DFT results

Hf₂NbCo (P4/mmm) by DFT-r2SCAN → resistivity times mean free path along worst axis 24.5 ×10⁻¹⁶ Ω m², spin polarisation of current -13 %
Hf₆MnSi₂ (P6̄2m) by DFT-r2SCAN → nearest neighbours (Hf–Mn) 2.60 Å, nearest neighbours (Hf–Si) 2.79 Å
Ba2CuIn3 (Cm) by DFT-r2SCAN → mean Bader charge (Ba) 1.16 e, mean Bader charge (Cu) -0.58 e, mean Bader charge (In) -0.58 e
MgAu₆In (Amm2) by DFT-r2SCAN (remark: metallic, and in good metals electrons carry most of the heat) → bulk over shear modulus 5.98, longitudinal sound speed 3.20 km/s, transverse sound speed 1.18 km/s, mean sound speed 1.34 km/s, Debye temperature 153 K, minimum lattice thermal conductivity 0.45 W/(m K)
CdH₂SCl₂ (Cmc2₁) by r2SCAN+rVV10 → electrons per atom (filled shells, Cd 4d) 10, band centre from the valence band top (filled shells, Cd 4d) -6.72 eV, electrons per atom (filled shells, H 1s) 0.6, band centre from the valence band top (filled shells, H 1s) -4.87 eV, electrons per atom (filled shells, S 3p) 4.4, band centre from the valence band top (filled shells, S 3p) -2.97 eV
Fe2Pd4Cu3 (C2/m) by DFT-r2SCAN → field gradient Vzz (Fe) 1.99 ×10²¹ V/m², field gradient's asymmetry (Fe) 0.91
orthorhombic chromium vanadate (Cmcm) by GW (G0W0@r2SCAN) → calculated least direct gap 3.36 eV, calculated band gap with spin-orbit coupling 3.19 eV, quasiparticle weight at valence top 0.69, quasiparticle weight at conduction bottom 0.71 [experiment: band gap = 2.62 eV (orthorhombic CrVO4-type (phase III), powder, 300 K, optical absorption)]
Mg₃Ga₃Sn (Cmmm) by DFT-r2SCAN → formation energy -0.1 eV/atom